Calculated properties

* ordered GaSe0.5S0.5 [P63mc, no. 186], (0001) plane strained biaxially by -0.75%: PBE+D3(BJ) (remark: without LO-TO splitting) maximum zone-center phonon frequency (no LO-TO splitting) 340 cm-1 [measured: unstrained GaSe0.5S0.5 (alloy, layered hexagonal, P63/mmc): highest zone-centre phonon 340 cm⁻¹ (Raman spectroscopy)]
* LiLaCdAs2 [Pmmm], on the lattice of LiLaCdP2: PET-OMat-S (machine-learned potential) (remark: without LO-TO splitting) maximum zone-center phonon frequency (no LO-TO splitting) 386 cm-1
* Na5CoSO2 [P4/mmm, no. 123], ε_biax = -1.5% in the (001) plane, all other strains zero: DFT (PBE) (remark: without LO-TO splitting) maximum zone-center phonon frequency (no LO-TO splitting) 733 cm-1
* GeBi2Te4 [R-3m, no. 166], (0001) plane strained biaxially by -2%: GFN1-xTB (tight binding) (remark: without LO-TO splitting) maximum zone-center phonon frequency (no LO-TO splitting) 189 cm-1 [measured: unstrained GeBi2Te4 (R-3m): highest zone-centre phonon 159.8 cm⁻¹ (single crystal, 4 K, Raman scattering)]
* WTiO4 [Cmmm, no. 65]: PET-MAD-S 1.6 (machine-learned potential) (remark: without LO-TO splitting) maximum zone-center phonon frequency (no LO-TO splitting) 695 cm-1
* PbTaO3 [Pm-3m, no. 221]: DFT (LDA) (remark: without LO-TO splitting) maximum zone-center phonon frequency (no LO-TO splitting) 599 cm-1
* galena (PbS) [Fm-3m], -0.75% uniaxial strain along [001]: PET-OMat-S (machine-learned potential) (remark: without LO-TO splitting) maximum zone-center phonon frequency (no LO-TO splitting) 59 cm-1 [measured: unstrained PbS (Fm-3m): highest zone-centre phonon 65.04 cm⁻¹ (300 K, zone-centre TO phonon)]
* Li2BiVO6 [P4/m, no. 83]: MACE-MPA-0 (machine-learned potential) (remark: without LO-TO splitting) maximum zone-center phonon frequency (no LO-TO splitting) 795 cm-1
* Cd6Se5Te [R3, no. 146]: bond-order (force field) (remark: without LO-TO splitting) maximum zone-center phonon frequency (no LO-TO splitting) 225 cm-1
* NbMo [Cmmm], +3% biaxial strain in the (100) plane: DFT (PBEsol) (remark: without LO-TO splitting) maximum zone-center phonon frequency (no LO-TO splitting) 226 cm-1
* B5AlSb6 [P3m1, no. 156]: PET-OMAD-S (machine-learned potential) (remark: without LO-TO splitting) maximum zone-center phonon frequency (no LO-TO splitting) 593 cm-1
* Hg2HfSe4 [I-4, no. 82]: RPBE (remark: without LO-TO splitting) maximum zone-center phonon frequency (no LO-TO splitting) 213 cm-1
* SnWO5 [Pmc21, no. 26]: DFT (r2SCAN) (remark: without LO-TO splitting) maximum zone-center phonon frequency (no LO-TO splitting) 1036 cm-1
* spinel CdIn2O4 [Fd-3m]: PET-OMat-S (machine-learned potential) (remark: without LO-TO splitting) maximum zone-center phonon frequency (no LO-TO splitting) 563 cm-1
* TiN, +2% strain along [001], no Poisson relaxation: MEAM (force field) (remark: without LO-TO splitting) maximum zone-center phonon frequency (no LO-TO splitting) 551 cm-1
* BiSb3S6 [R3m, no. 160]: PET-OMAD-S+D3(BJ) (machine-learned potential) (remark: without LO-TO splitting) maximum zone-center phonon frequency (no LO-TO splitting) 301 cm-1